YPt3B in P4mm / r²SCAN / V/N 15.8 Å3/atom
Pb4AsSbBr2 in No. 10 / HSE06 / V/N 32.5 Å3/atom
ZnMoO4 in P2/c, -1.5% uniaxial strain along [001] / r²SCAN / V/N 10.9 Å3/atom; vs observed: unstrained ZnMoO4 (P-1): volume = 14.27 Å³/atom (diffraction)
LaZn2HgSi in I4mm / BLYP / V/N 21.4 Å3/atom
Zr6ScGa2P3 in No. 12 / MACE-MPA-0 (machine-learned potential) / V/N 20.0 Å3/atom
Rh4As4SO3 in No. 8 / PBEsol / V/N 14.3 Å3/atom
Na2HOCl in No. 11 / PBEsol / V/N 15.0 Å3/atom
TiZnGa2 in No. 123 / r²SCAN / V/N 14.8 Å3/atom